DFT results

When ScMg$_{2}$Pd [Cmcm, No. 63] is calculated with r²SCAN, the volume is 20.1 Å^3/atom.
We ran r²SCAN on Ag$_{8}$SeCl$_{6}$ [R$\bar{3}$, No. 148] and found that its volume is 21.8 Å^3/atom.
We ran r²SCAN on SrPd2Ge [R-3m] and found that its volume is 21.9 Å^3/atom.
When LiSr$_{2}$Ge$_{3}$ [Pnnm, No. 58] is calculated with r²SCAN, the volume is 25.3 Å^3/atom.
When TmNiGa [Pnma] is calculated with r²SCAN, the volume is 17.0 Å^3/atom.
When ScZr2Ni4Ge2Si2 [Immm] is calculated with r²SCAN, the volume is 14.6 Å^3/atom.
We ran r²SCAN on V2MoCr2 [R-3m] and found that its volume is 12.9 Å^3/atom.
When Na$_{4}$Pu$_{3}$AsS$_{8}$ [R$\bar{3}$m, No. 166] is calculated with r²SCAN, the volume is 23.0 Å^3/atom.
When BaAgSi [P2$_{1}$3, No. 198] is calculated with r²SCAN, the volume is 27.5 Å^3/atom.
We ran r²SCAN on Mg$_{9}$In$_{2}$Sn [P4/mmm, No. 123] and found that its volume is 22.2 Å^3/atom.
We ran r2SCAN+rVV10 on C4H14F5N2Sc [Ibam] and found that its volume is 8.1 Å^3/atom. Experiment gives it a volume of 8.46 Å³/atom (93 K, diffraction).
When Co2Rh4Ir3 [C2/m] is calculated with r²SCAN, the volume is 13.4 Å^3/atom.
We ran r2SCAN+rVV10 on Li$_{2}$Ba$_{2}$SbAs [P$\bar{6}$m2, No. 187] and found that its volume is 29.3 Å^3/atom.
We ran r2SCAN+rVV10 on K$_{6}$Ti$_{2}$OS$_{6}$ [P2$_{1}$/c, No. 14] and found that its volume is 28.2 Å^3/atom. As measured, K6Ti2OS6 (P21/c) has a volume of 28.64 Å³/atom (diffraction).
When KAgPuS3 [Cmcm] is calculated with r2SCAN+rVV10, the volume is 24.3 Å^3/atom.
When KAg$_{2}$Be$_{2}$F$_{7}$ [R32, No. 155] is calculated with r²SCAN, the volume is 14.1 Å^3/atom.
We ran r²SCAN on YFeCoGe$_{2}$ [I$\bar{4}$m2, No. 119] and found that its volume is 16.4 Å^3/atom.
We ran r²SCAN on Na2Mn2VSe4 [C2/m] and found that its volume is 21.8 Å^3/atom.
When Na$_{3}$Cr$_{3}$TiSe$_{8}$ [R$\bar{3}$m, No. 166] is calculated with r²SCAN, the volume is 21.9 Å^3/atom.
When Hf$_{3}$Ni$_{4}$Si$_{2}$ [P$\bar{6}$2m, No. 189] is calculated with r²SCAN, the volume is 14.3 Å^3/atom.
When Ba$_{8}$IrAg$_{2}$ [C2/m, No. 12] is calculated with r2SCAN+rVV10, the volume is 49.8 Å^3/atom.
When SrIr$_{3}$Ge$_{7}$ [R$\bar{3}$c, No. 167] is calculated with r²SCAN, the volume is 17.3 Å^3/atom.
When Gd$_{2}$In [P6$_{3}$/mmc, No. 194] is calculated with r²SCAN, the volume is 28.9 Å^3/atom. As measured, Gd2In (P63/mmc) has a volume of 28.57 Å³/atom (diffraction).
We ran r²SCAN on SrPtZn [P6$_{3}$/mmc, No. 194] and found that its volume is 23.5 Å^3/atom.